DFT results

With MACE-MPA-0 (machine-learned potential), we obtain for the point defect I_{Se} (next to 3 Sn) in a sheet of Se6Sn2Ti (substituted fraction x = 1/18) a substitution energy E_sub of -0.32 eV.
Calculations on a film with its surfaces parallel to the (100) planes of SbSn (approximately 15 Å thick, with Ge on the outermost Sn sites) with GGA-PBEsol yield a WF of 4.47 eV.
In experiments on Ag2O (cubic, Pn-3m), the formation enthalpy is -7.2 kcal/mol (298 K). With r²SCAN+rVV10, we obtain for hexagonal Ag2O (P-3m1) an E_form of -0.08 eV/atom.
When C (P63/mmc) is measured, the work function is 4.8 eV (film, 7 layers, Kelvin probe force microscopy in ultra-high vacuum). Calculations on an isolated sheet of rhombohedral graphite (C) (R-3m, no. 166) (2L) with LDA (remark: doubtful) yield a WF of 4.52 eV.